{"formula": "(152)-oriented CdZn4Se4S surface", "sg": "Imm2", "xc": "r²SCAN", "surface energy per unit area [J/m^2]": 0.4}
{"formula": "(01-18)-oriented Bi8Te3 surface", "sg": "R-3m", "xc": "r2SCAN+rVV10", "surface energy per unit area [J/m^2]": 0.5}
{"formula": "In3GaSb4", "sg": "P-43m", "xc": "r2SCAN+rVV10 with the gap of HSE06, with independent particles", "imaginary part of the film's refractive index at 193 nm": 2.30, "film refractive index at 193 nm": 0.85}
{"formula": "MnZrO3", "sg": "R-3", "xc": "r²SCAN", "V/N [Å3/atom]": 12}
{"formula": "ZnBeGe2N4", "sg": "I-4", "xc": "r²SCAN", "B0 [GPa]": 197}
{"formula": "Al5P3Se3", "sg": "Pmm2", "xc": "HSE", "calculated direct band gap [eV]": 1.75, "calculated E_gap with SO coupling [eV]": 1.66, "ρ [g/cm3]": 3.11, "energy relative to the most stable decomposition products [meV per atom]": 13}
{"formula": "VMoO5", "sg": "P4/n", "xc": "r2SCAN+U+rVV10", "E_form [eV per atom]": -2.1}
{"formula": "beta-AuSe", "xc": "rev-vdW-DF2", "V/N [Å3/atom]": 23, "expt.": "volume = 23.02 Å³/atom (diffraction)"}
{"formula": "(110)-oriented Sc4Pd3Cu surface", "sg": "P4/mmm", "xc": "r²SCAN", "work function [eV]": 3.6}
{"formula": "(21-30)-oriented NiAs-type BeSe surface", "xc": "r²SCAN", "remark": "perhaps lowered by a distortion", "surface energy per unit area [J/m^2]": 0.2}
{"formula": "In2Sb2C4N2H16S7", "sg": "C2/c", "xc": "HSE", "calculated band-gap energy [eV]": 3.7}
{"formula": "MgRuO4", "sg": "P2/c", "xc": "HSE", "calculated band-gap energy [eV]": 1.4}
{"formula": "PbS2", "sg": "P63mc", "xc": "r2SCAN+rVV10", "lattice thermal conductivity along the a axis at 300 K from the Boltzmann transport equation with r2SCAN [W m-1 K-1]": 5.43, "BTE-calculated b-direction phonon thermal conductivity κph at 300 K in r2SCAN [W m-1 K-1]": 5.43, "lattice thermal conductivity along the c axis at 300 K (BTE, r2SCAN) [W m-1 K-1]": 1.15, "Λ at κ_cum/κL = 0.5 (r2SCAN phonon BTE, 300 K) [nm]": 26.2, "average lattice thermal conductivity κL at 300 K without isotope scattering (Boltzmann transport equation, r2SCAN) [W m-1 K-1]": 4.02, "Γ_4ph/Γ_total of heat-carrying phonons at 300 K (r2SCAN, BTE) [%]": 7.4}
{"formula": "CuCd2AlTe4", "sg": "I-42m", "xc": "AMSET without the carriers' screening of phonons (r2SCAN's bands fitted to HSE06's, with spin-orbit coupling)", "μp at 900 K from AMSET [cm²/Vs]": 18, "maximum p-type power factor at 900 K from AMSET [μW/(cm K²)]": 17.6, "AMSET thermopower at 900 K for 10¹⁹ cm⁻³ hole doping [uV/K]": 441, "peak p-type ZT at 900 K with an assumed lattice thermal conductivity": 0.94, "μh (AMSET, 900 K, second-best axis) [cm²/Vs]": 17, "inverse hole lifetime due to polar phonons in the impurity-free crystal at 900 K [per ps]": 135.1}
{"formula": "La2ZnO2", "sg": "I4/mmm", "xc": "anisotropic Eliashberg theory in r2SCAN", "Tc (anisotropic Eliashberg, r2SCAN, any SOC correction included) [K]": 6.3}
{"formula": "Mn3Pt7", "sg": "C2/m", "xc": "r²SCAN", "V/N [Å3/atom]": 15}
{"formula": "Gd3GaO6", "sg": "Cmc21", "xc": "Boltzmann equation in r2SCAN", "remark": "without scattering by spins", "anisotropy factor κ_lat(max)/κ_lat(min) at T = 300 K from the BTE with the r2SCAN meta-GGA": 1.52, "worst-direction phonon thermal conductivity kph at 300 K (Boltzmann transport, r2SCAN) [W m-1 K-1]": 4.05, "κl,avg at T = 300 K (r²SCAN) [W m-1 K-1]": 5.01, "expt.": "thermal conductivity = 3.2 W/(m K) (polycrystal, 98% dense, 295 K, laser flash)"}
{"formula": "MgNi4O8", "sg": "R-3m", "case": "temperature: 300, mass of: O, mass: 32.0", "xc": "Boltzmann equation in r2SCAN+U, with O's mass set to 32", "remark": "without scattering by spins", "average lattice thermal conductivity at 300 K (BTE, r2SCAN+U) with the atomic mass of one element changed [W m-1 K-1]": 23.81, "maximum directional κ_lat at T = 300 K from the phonon BTE with r²SCAN+U force constants and an artificial mass for one element [W m-1 K-1]": 32.21, "κ_lat along the lowest-conductivity axis (T = 300 K, BTE, r²SCAN+U, mass of one atomic species changed) [W m-1 K-1]": 7.03, "ratio of κph in the most conductive direction to that in the least conductive at 300 K with one element assigned a different mass (BTE, r2SCAN with Hubbard U)": 4.58, "mean lattice thermal conductivity κl at 300 K with all elements monoisotopic and one assigned a different mass (Boltzmann transport, r2SCAN with a Hubbard U) [W m-1 K-1]": 24.58, "κL along a at 300 K (r2SCAN+U BTE, one element's mass changed) [W m-1 K-1]": 32.21}
{"formula": "Y2ZrO5", "sg": "Pnma", "xc": "r²SCAN", "E_form [eV per atom]": -3.8}
{"formula": "h-BN", "sg": "P63/mmc", "xc": "r2SCAN+rVV10", "elastic shear modulus [GPa]": 100, "Young modulus [GPa]": 245, "expt.": "Young's modulus = 33.8 GPa (hexagonal, ceramic, 298 K, hot-pressed, perpendicular to pressing direction); BN (zincblende, F-43m): shear modulus = 399 GPa (single crystal, Brillouin scattering)"}
{"formula": "PtSnTe", "sg": "P213", "case": "(100) surface", "xc": "r²SCAN", "work function [eV]": 4.6}
{"formula": "GdYV2O8", "sg": "I-4m2", "xc": "r2SCAN+U", "remark": "the magnetic order is undecided", "net magnetization [Bohr magnetons per atom]": 0.6}
{"formula": "(021)-oriented ScP3O9 surface", "sg": "Cc", "xc": "r²SCAN", "remark": "perhaps lowered by a distortion", "surface energy per unit area [J/m^2]": 1.0}
{"formula": "BaCaGe", "sg": "Pnma", "xc": "Boltzmann equation in r2SCAN", "r2SCAN coherence fraction κC/(κP + κC) at 300 K [%]": 7.50, "anisotropy factor κ_lat(max)/κ_lat(min) at T = 300 K from the BTE with the r2SCAN meta-GGA": 1.21, "worst-direction phonon thermal conductivity kph at 300 K (Boltzmann transport, r2SCAN) [W m-1 K-1]": 1.23, "mean relative phonon linewidth at 300 K (r2SCAN) [%]": 2.3, "average lattice thermal conductivity at 300 K from the Boltzmann transport equation with r2SCAN [W m-1 K-1]": 1.35}